DFT (PBEsol) run on tetragonal GeIrOs [P4/nmm, #129] finished: formation energy from the elements = 0.27 eV per atom
MACE-MPA-0 (machine-learned potential) run on NbRuCuAl [Pmmm] (remark: doubtful: it relaxed to a cell whose proportions differ from the given one's by over 8%) finished: lowest optical phonon frequency at Γ (imaginary shown as negative) = 93.81 cm^-1
GFN1-xTB (tight binding) run on cubic SiSn [Fm3̄m, #225], (001) biaxial strain, ε = -0.75% (remark: without LO-TO splitting) finished: highest-frequency Γ mode without LO–TO splitting = 323 cm^-1
DFT (PBEsol) run on rhombohedral BeCTeTi [R3m, #160] (remark: doubtful: it includes the strain energy of another functional's geometry) finished: formation energy from the elements = 0.30 eV per atom
DFT (PBE) run on tetragonal IrNi₃Si₈ [P4/mmm, #123] finished: density ρ = 5.897 g/cc, mean distance to the closest neighbouring atom = 2.367 Å, lattice parameter along the a axis = 3.910 Å, lattice constant c = 10.92 Å, average distance from the Ir site to its 8 nearest neighbors = 2.454 Å
PET-OMat-S (machine-learned potential) run on Hg2Cd3S2Se3 [R3m] finished: average volume per atom = 28.7 Å^3/atom
MACE-MPA-0 (machine-learned potential) run on tetragonal AlC₂Ta [P4/mmm, #123] finished: GH = 118.0 GPa, Young's modulus (Voigt–Reuss–Hill average) = 300.4 GPa, C11 = 409.5 GPa, C12 = 129.6 GPa, C13 = 127.5 GPa, C33 = 400.3 GPa
DFT (PBE) run on trigonal AuKO₆Se [P312, #149] finished: lowest optical phonon frequency at Γ (imaginary shown as negative) = 96.39 cm^-1, average high-frequency dielectric constant = 5.106, directionally averaged long-wavelength refractive index = 2.260
GFN1-xTB (tight binding) run on monoclinic GeHfN₈Si₄ [Pm, #6], (001) biaxial strain, ε = -1.2% (remark: doubtful) finished: hole conductivity effective mass (directional harmonic mean) = 2.405 m0
PET-OMat-S (machine-learned potential) run on BiBrS, atomically thin sheet, in-plane εxx = εyy = -1.5% (remark: without LO-TO splitting) finished: highest-frequency Γ mode without LO–TO splitting = 244 cm^-1
DFT (PBEsol) run on trigonal F₆GeK₂, [0001] axis strained uniaxially by -0.5% finished: lattice parameter along the a axis = 5.634 Å, lattice constant c = 4.620 Å, density ρ = 3.463 g/cc, mean distance to the closest neighbouring atom = 2.045 Å, minimum first-shell distance around F = 1.820 Å, longest F bond length in the first coordination shell = 1.820 Å [experiment: unstrained F6GeK2 (P-3m1): a = 5.62, c = 4.65 Å (Debye-Scherrer X-ray powder diffraction), density = 3.32 g/cm³]
hybrid DFT (HSE06) run on Sb2Se2Te, sheet, -1.5% biaxial strain in its plane (remark: doubtful) finished: E_vac − E_VBM = 5.65 eV
DFT (PBEsol) run on trigonal C₂Ge₂Si₃Zr [P3m1, #156] finished: average volume per atom = 14.9 Å^3/atom
DFT (LDA) run on elpasolite F₆K₂LiSc [Fm3̄m, #225], under 6 GPa pressure finished: average electron effective mass = 4.42 m0
PBE0 run on diamond-cubic Ge [Fd3̄m, #227] finished: calculated band gap = 0.71 eV
DFT (PBEsol) run on rhombohedral BaBrNSr [R3m, #160] finished: lowest optical phonon frequency at Γ (imaginary shown as negative) = 68.35 cm^-1
PBE0 run on trigonal AlGaN₂ [P3m1, #156] finished: calculated smallest direct gap = 4.868 eV
WC run on monoclinic BiHf₂KO₆ [C2/m, #12] finished: hole conductivity effective mass (directional harmonic mean) = 0.703 m0
DFT (PBEsol) run on cubic perovskite CaO₃Zr finished: density ρ = 4.318 g/cc, mean distance to the closest neighbouring atom = 2.220 Å, lattice parameter along the a axis = 4.101 Å, average distance from the Ca site to its 12 nearest neighbors = 2.900 Å [experiment: a = 4.02 Å (diffraction); CaO3Zr (perovskite type, Pnma): density = 4.621 g/cm³ (X-ray cell volume)]
DFT (r2SCAN) run on monoclinic Ge₃Ni₄Si [Pm, #6] finished: lattice parameter along the a axis = 5.283 Å, unit cell dimension b = 3.399 Å, lattice constant c = 5.766 Å, density ρ = 7.710 g/cc, mean distance to the closest neighbouring atom = 2.310 Å, ∠(a, c) of the conventional cell = 90.01 °
DFT (PBE) run on cubic O₃PbTi, Pmmm initial structure finished: relative energy vs. the Pm3̄m polymorph = 0.00 meV/atom
DFT (PBE) run on monoclinic HfN₂Zr [C2/m, #12] finished: lattice parameter along the a axis = 10.75 Å, unit cell dimension b = 3.226 Å, lattice constant c = 11.16 Å, density ρ = 10.38 g/cc, mean distance to the closest neighbouring atom = 2.267 Å
PET-OMAD-S (machine-learned potential) run on rhombohedral MgO₂Zn [R3̄m, #166], [0001] axis strained uniaxially by -3% finished: strain energy = 7.452 meV/atom, uniaxial tensile stress (negative in compression) = -8.105 GPa
DFT (PBE) run on L21 Fe₂SnTi (remark: doubtful) finished: DOS within ~0.2 eV of EF = 0.127 states/eV per atom
PBE+D2 run on O₂V(R) (remark: doubtful: it includes the strain energy of another functional's geometry) finished: formation energy from the elements = -2.43 eV per atom [experiment: formation enthalpy = -713 kJ/mol (tetragonal)]
DFT (PBEsol) run on trigonal AlN₂Nb [P3̄m1, #164], (0001) biaxial strain, ε = -1.2% (remark: doubtful) finished: mean Fermi speed = 4.466 10⁵ m/s
DFT (LDA) run on ZnGeN2 [P-6m2] (remark: doubtful: it includes the strain energy of another functional's geometry) finished: formation energy from the elements = 0.46 eV per atom
DFT (r2SCAN) run on cubic AlN [F4̄3m, #216] finished: relative energy vs. the P63/mmc polymorph = -95.60 meV/atom
SevenNet-l3i5 (machine-learned potential) run on tetragonal O₆Pb₂TaTi [P4/mmm, #123] finished: average volume per atom = 13.2 Å^3/atom
DFT (PBEsol) run on monoclinic BiNa₂SbTe₄ [C2/m, #12] finished: average volume per atom = 31.5 Å^3/atom
HSEsol run on hexagonal Br₂HfKP [P6̄m2, #187] finished: calculated band gap = 1.05 eV
EAM (force field) run on orthorhombic AlCu₂Ti₃ [Pmmn, #59] (remark: doubtful: it relaxed to a cell whose proportions differ from the given one's by over 8%) finished: average volume per atom = 15.6 Å^3/atom